Simulation summary

PET-OMat-S (machine-learned potential) predicts that Co₅CuSn₆ (P3̄m1) has a bulk elastic modulus of 100 GPa. PET-OMAD-S+D3(BJ) (machine-learned potential) predicts that a 2D sheet of zirconium disulfide (-0.75% uniaxial strain along a shortest lattice vector) has a lowest zone-center optical phonon frequency (negative if imaginary) of 154.5 cm-1. PBEsol gives H2PbMoO6 (R-3) (remark: doubtful: it includes the strain energy of another functional's geometry) an E_form of -1.1 eV per atom. r²SCAN gives TaAl₅ (R3̄c) a density of states N(E) averaged over approximately EF ± 0.4 eV of 0.251 states/eV per atom. PBEsol predicts that K₂PdO₂ (Immm) has a θD from elastic constants of 242.4 K. SevenNet-0 (machine-learned potential) predicts that scandium niobate (Cmc2₁) has an E_form of -2.9 eV per atom. LDA gives PbSiC₂ (R3m) a bulk elastic modulus of 147 GPa. PBE+D3(BJ) predicts that ordered GaTe₀.₅Se₀.₅ (P6̄m2) (-1.6% uniaxial strain along [1-100]) has a calculated minimum direct band gap of 0.278 eV. Experiment gives GaTe0.5Se0.5 (alloy, monoclinic, C2/m) a band gap of 1.8 eV (nanostructure, photoluminescence).